DFT results

Task: estimate the BEEF-vdW result for RuW4 in I4/mmm, No. 139 (using the W4Ag cell parameters).
Answer: DOS near E_F (about ±0.2 eV) 1.247 states/eV per atom

Q: What does DFT-r2SCAN give for Ga5N3P2 in R3m, No. 160?
A: The lowest zone-center optical phonon frequency (negative if imaginary) is 66.22 cm-1.

Q: What does HSE03 give for CoSc2 in I4/mcm, No. 140?
A: The average volume per atom is 18.5 Å³ per atom.
As measured, it has a volume of 19.04 Å³/atom (diffraction).

Task: estimate the r2SCAN-L result for Ni4Nb in I4/m, No. 87.
Answer: DOS near E_F (about ±0.2 eV) 1.203 states/eV per atom

Task: estimate the MACE-MPA-0 (machine-learned potential) result for Pd2Ta in Cmcm, No. 63 ((001)-plane biaxial strain: -0.8%).
Answer: average volume per atom 16.0 Å³ per atom
Experiment gives unstrained Pd2Ta (Immm) a volume of 15.36 Å³/atom (diffraction).

Task: estimate the DFT-PBEsol result for GaAl2NP2 in Imm2 (at 1.5 GPa).
Answer: lowest zone-center optical phonon frequency (negative if imaginary) 128.9 cm-1, mean phonon thermal conductivity κ_ph at a temperature of 300 K 26.44 W m-1 K-1 and directionally averaged lattice thermal conductivity at 300 K without isotope scattering 26.92 W m-1 K-1

Q: What does DFT-HSE06 give for Ni2W in Immm, No. 71?
A: The enthalpy of formation is 0.06 eV per atom.

Q: What does DFT-HSE06 give for CrC in Fm-3m (+1.6% biaxial strain in the (110) plane)?
A: The DOS near E_F (about ±0.2 eV) is 0.118 states/eV per atom, the DOS spin polarization near E_F is 41.01 %, the maximum site-projected spin moment is 2.212 μ_B, the strain energy E_s is -5.891 meV atom⁻¹ and the mean in-plane normal stress in the tension-positive convention is 2.604 GPa.